Calculated properties

## InGa$_5$As$_5$Sb (space group P3m1, No. 156)
SevenNet-l3i5 (machine-learned potential) results
E$_{form}$: -0.26 eV per atom

## TiSiCSn (space group Pmn2$_1$, No. 31)
PBEsol results
E$_{form}$: 0.09 eV per atom

## zinc-blende Si$_{0.5}$Sn$_{0.5}$
PBEsol results
remark: doubtful: it includes the strain energy of another functional's geometry
E$_{form}$: 0.15 eV per atom

## RbCl$_3$ (space group I4/mmm, No. 139)
PBE results
E$_{form}$: -0.67 eV per atom

## PtNi2GaAl2 (space group Cmmm)
PBE results
E$_{form}$: -0.60 eV per atom

## Sn$_3$SSe$_5$ (space group P3m1, No. 156)
LDA results
remark: doubtful: it includes the strain energy of another functional's geometry
E$_{form}$: -0.35 eV per atom

## GaAl$_2$NP$_2$ (space group P3m1, No. 156)
PBE results
E$_{form}$: -0.46 eV per atom

## BiGaSe$_2$Te (space group R3m, No. 160)
PBE+D3(BJ) results
E$_{form}$: -0.31 eV per atom

## Al3Ti2N3O4 (space group I-4m2)
LAK results
remark: doubtful: it includes the strain energy of another functional's geometry
E$_{form}$: -1.49 eV per atom

## Heusler TiCo2Mn (space group Fm-3m)
PBE results
E$_{form}$: -0.30 eV per atom

## ordered Mo$_{0.5}$W$_{0.5}$Se$_2$ (space group P$\bar{6}$m2, No. 187)
PET-OMat-S (machine-learned potential) results
remark: doubtful: it includes the strain energy of another functional's geometry
E$_{form}$: -0.59 eV per atom

## lithium thioindate (LiInS$_2$) (space group Pmmm, No. 47)
PBEsol results
E$_{form}$: -0.60 eV per atom

## Ge4SSe2Te (space group Pmm2)
WC results
E$_{form}$: -0.23 eV per atom

## TaW$_3$Ge$_2$Si$_6$ (space group Cm, No. 8)
r2SCAN results
remark: doubtful: it includes the strain energy of another functional's geometry
E$_{form}$: -0.20 eV per atom

## ferroelectric LiNbO3 (space group R3c), started as R3c
MACE-MPA-0 (machine-learned potential) results
E$_{form}$: -2.64 eV per atom
measured: formation enthalpy = -1342 kJ/mol (rhombohedral, powder, 298 K, oxide melt solution calorimetry with thermochemical cycle)

## CsCl-type ScAg
PET-OMat-S (machine-learned potential) results
E$_{form}$: -0.28 eV per atom
measured: formation enthalpy = -52.5 kJ/mol, or -0.272 eV/atom

## CuCoS$_2$ (space group P$\bar{6}$m2, No. 187)
PBE results
E$_{form}$: -0.10 eV per atom

## Pb$_2$CGe (space group R3m, No. 160)
SevenNet-l3i5 (machine-learned potential) results
E$_{form}$: 0.46 eV per atom

## m-zirconium dioxide
PBE results
remark: doubtful: it includes the strain energy of another functional's geometry
E$_{form}$: -3.41 eV per atom
measured: formation enthalpy = -1100 kJ/mol (monoclinic, 298 K)

## KAu$_3$S$_2$ (space group C2/m, No. 12)
r2SCAN results
E$_{form}$: -0.39 eV per atom

## cadmium indium selenide (CdIn$_2$Se$_4$) (space group Ama2, No. 40)
MACE-MPA-0 (machine-learned potential) results
E$_{form}$: -0.58 eV per atom

## Si2GeSb4 (space group P21/m)
r2SCAN+rVV10 results
remark: doubtful: it includes the strain energy of another functional's geometry
E$_{form}$: 0.41 eV per atom

## Cu3PAs (space group Pmm2)
PBE+D3(BJ) results
E$_{form}$: 0.13 eV per atom

## TiGe (space group P6$_3$/mmc, No. 194)
PET-MAD-S 1.6 (machine-learned potential) results
E$_{form}$: -0.16 eV per atom

## La2TiBiO6 (space group R3)
PBEsol results
remark: doubtful: it includes the strain energy of another functional's geometry
E$_{form}$: -2.68 eV per atom

## ZrRu$_3$Si$_2$Ge$_2$ (space group Pm, No. 6)
PBE results
E$_{form}$: -0.35 eV per atom

## Pb$_3$Ge$_5$ (space group Cm, No. 8)
PET-MAD-S 1.6 (machine-learned potential) results
E$_{form}$: 0.20 eV per atom

## BiSbTe$_4$ (space group P$\bar{6}$m2, No. 187)
PBE results
remark: doubtful: it includes the strain energy of another functional's geometry
E$_{form}$: 0.08 eV per atom

## ordered Cd$_{0.5}$Hg$_{0.5}$S$_{0.5}$Se$_{0.5}$ (space group P3m1, No. 156)
PBE results
E$_{form}$: -0.39 eV per atom

## In$_2$GaAl$_3$Sb$_3$As$_3$ (space group Cm, No. 8)
SevenNet-l3i5 (machine-learned potential) results
E$_{form}$: -0.23 eV per atom

## V2AlSn2 (space group Cmce)
PBE results
E$_{form}$: -0.12 eV per atom

## TiNbSi2 (space group Pmm2)
rSCAN results
remark: doubtful: it includes the strain energy of another functional's geometry
E$_{form}$: -0.45 eV per atom